Computed values

| Formula | Symmetry | System | Functional | Remark | Result | experiment |
|---|---|---|---|---|---|---|
| Ni4Cu3 | I4/mmm | -0.75% biaxial strain in the (001) plane | PBEsol+DMFT | - | largest lasting moment of a d shell in the paramagnet 0.281 μB; largest instantaneous moment of a d shell 1.013 μB; mass enhancement of the quasiparticles 2.092 | - |
| Al2PdIr2FeTi2 | #115 | - | TM | - | net magnetic moment 0.07 μB/atom | - |
| C6Cl3F3 | #15 | - | SCAN+rVV10 | doubtful: it includes the strain energy of another functional's geometry | formation energy -0.57 eV/atom | - |
| Sc4PtAg2Ga | R-3m | - | HSE06 | - | volume 19.2 Å³/atom | - |
| Al2Te2S3 | C2/m | - | r²SCAN+D3(BJ) | doubtful | mean electron effective mass 0.61 m_e | - |
| PtGe (platinum monogermanide) | #194 | - | LAK | - | volume 17.8 Å³/atom | PtGe (Pnma): volume 16.08 Å³/atom (diffraction) |
| Sb6S4Se2Te3 | #8 | - | HSE06+D3(BJ) | - | calculated band gap 0.56 eV | - |
| RuHf11 | #71 | -2.4% biaxial strain parallel to (010) | PBEsol | - | volume 20.4 Å³/atom | - |